Benchmark for BaFCl (P4/nmm)

Volume
- expt.: 23.56 Å³/atom (diffraction)
- calculated, PBEsol+U: 22.5 Å³/atom
- calculated, PBEsol+D3: 22.31 Å³/atom
- calculated, DFT-PBEsol: 22.48 Å³/atom
- calculated, DFT-HSE06: 23.59 Å³/atom
- calculated, AM05: 23.44 Å³/atom
- calculated, PET-OMAD-S+D3(BJ) (machine-learned potential): 21.95 Å³/atom
- calculated, DFT-r2SCAN: 23.33 Å³/atom
- calculated, MACE-MPA-0+D3(BJ) (machine-learned potential): 23.62 Å³/atom
- calculated, PW91: 24 Å³/atom
- calculated, PBE+SOC: 24.25 Å³/atom
- calculated, DFT (LDA): 21.74 Å³/atom
- calculated, DFT-PBE: 24.1 Å³/atom
- calculated, revPBE: 25.32 Å³/atom
- calculated, SevenNet-l3i5 (machine-learned potential): 24.34 Å³/atom

Lattice constant c
- expt.: 7.225 Å (PbFCl type)
- expt.: 7.23 Å (E01 type, X-ray diffraction)
- calculated, DFT (LDA): 7.081 Å
- calculated, DFT-PBEsol: 7.158 Å

Bulk modulus
- expt.: 62 GPa
- expt.: 45 GPa (powder, high-pressure X-ray diffraction)
- calculated, DFT (LDA): 55.81 GPa
- calculated, SevenNet-l3i5 (machine-learned potential): 37.75 GPa